Calculated properties

hexagonal La5Pb3 (P63/mcm), +2.4% biaxial strain in the (0001) plane by PBEsol => density of states within about 0.4 eV of the Fermi level 1.157 states/eV per atom
hexagonal Ga2AlSb3 (P63mc) by PBE+D4 => volume 29.1 Å³ per atom
spinel In2CdSe4 (Fd-3m) by PBEsol => theoretical smallest direct gap 0.274 eV; vs measured: In2CdSe4 (pseudocubic, P-42m): smallest direct gap = 1.72 eV (300 K, optical)
sinoite (disilicon dinitride oxide) by PBE+D3 => theoretical smallest direct gap 5.062 eV
rhombohedral MgSnN2 (magnesium tin nitride) (R3m), +2% biaxial strain in the (11-20) plane by PBEsol => energy relative to the unstrained cell 8.029 meV/atom, mean in-plane stress, positive in tension 4.652 GPa
Zr3VC4 (Pm-3m) by PET-OMat-S (machine-learned potential) (remark: without LO-TO splitting) => highest zone-center phonon 578 cm⁻¹
Co2SiGe (P4/mmm) by LDA => volume 10.9 Å³ per atom
Pb2ZrRuO6 (Pmm2) by SevenNet-0 (machine-learned potential) => volume 14.2 Å³ per atom
beta-mercury sulfide (F-43m) by PBEsol => volume 25.5 Å³ per atom; vs measured: volume = 25.05 Å³/atom (diffraction)
tetragonal Mn2Co3Pt3 (P-4m2) by revTPSS => magnetic moment 1.60 μB per atom
orthorhombic AlB3N4 (Imm2), at 0.5 GPa by PBE+D3(BJ) => lattice constant a 2.636 Å, lattice constant b 13.04 Å, lattice constant c 4.703 Å, density 2.370 g/cm³, mean distance to the nearest neighbour 1.499 Å, shortest distance from N to its first shell of neighbours 1.366 Å
trigonal Sc2GeSb2S7 (P-3m1) by rev-vdW-DF2 => volume 22.4 Å³ per atom
orthorhombic ordered HgS0.5Se0.25Te0.25 (Pmmm) by r2SCAN (remark: doubtful) => density of states within about 0.2 eV of the Fermi level 0.392 states/eV per atom
ZrTaSi2 (Pmmm) by PET-MAD-S 1.6 (machine-learned potential) => lowest optical phonon at the zone centre (negative if imaginary) -138.4 cm⁻¹
tetragonal LiSnH3 (P4mm) by PBE (remark: doubtful: it relaxed to a cell whose proportions differ from the given one's by over 8%) => electron effective mass 0.30 electron masses
ordered PbS0.5Se0.5, sheet, +2% biaxial strain in its plane by PBEsol => energy relative to the unstrained cell 7.035 meV/atom, mean in-plane stress, positive in tension 1.226 N/m
FeBiSbTe4, sheet by MS2 (remark: doubtful) => work function 4.59 eV
monoclinic RuNi3N (C2/m) by PBE => mean distance from the Ni site to its first shell of neighbours 1.885 Å
monoclinic PdNi3Si4 (Pm) by WC (remark: doubtful: it includes the strain energy of another functional's geometry) => formation energy -0.55 eV per atom
W3SnSe3Te5 (Pm) by PET-OMat-S (machine-learned potential) (remark: doubtful: it includes the strain energy of another functional's geometry) => formation energy -0.09 eV per atom
rhombohedral ordered Sc0.5Ga0.5N (R-3m) by HSE06 => theoretical band gap 2.71 eV
Na6CTe (P-6m2) by optB88-vdW => formation energy 0.09 eV per atom
beta-Sn3N4 (P63/m), +2% biaxial strain in the (0001) plane by PBEsol (remark: without LO-TO splitting) => highest zone-center phonon 726 cm⁻¹
Al3AsSe3 (R3m) by revPBE => density of states within about 0.2 eV of the Fermi level 0.535 states/eV per atom
Al2InGa3N3P3 (P31m) by MACE-MPA-0 (machine-learned potential) => shear modulus (Hill average) 45.69 GPa, Young's modulus (Hill average) 116.8 GPa, elastic constant C11 147.0 GPa, elastic constant C12 53.09 GPa, elastic constant C13 54.50 GPa, elastic constant C33 174.1 GPa
Ta3NbN4 (C2) by GW (G0W0@PBE) => theoretical band gap 0.69 eV
hexagonal TaN (tantalum nitride) (P63/mmc), -3% biaxial strain in the (0001) plane by AM05 => density of states within about 0.2 eV of the Fermi level 0.194 states/eV per atom, mean Fermi velocity 5.821 10⁵ m/s, energy relative to the unstrained cell 50.39 meV/atom, mean in-plane stress, positive in tension -27.16 GPa
TiWO5 (Pmc21) by PBE (remark: doubtful) => hole mass (harmonic mean over directions) 3.874 m_e
tetragonal BaFeCO2 (P4/mmm) by vdW-DF-C09 => density of states within about 0.2 eV of the Fermi level 0.353 states/eV per atom, spin polarisation near the Fermi level -3.75 %, largest spin moment on one atom 1.992 μB
Mg3ZnO4 (P4/mmm), -2.4% uniaxial strain along [001] by HSE06@PBE => theoretical band gap 4.51 eV
monoclinic HfRuV2S8 (P2/m) by MACE-MPA-0 (machine-learned potential) => volume 17.7 Å³ per atom
YCd4PO4 (P4/mmm) by LDA => density of states at the Fermi level 0.011 states/eV per atom, shear modulus (Hill average) 40.49 GPa, Young's modulus (Hill average) 108.2 GPa, elastic constant C11 191.3 GPa, elastic constant C12 105.8 GPa, elastic constant C13 59.69 GPa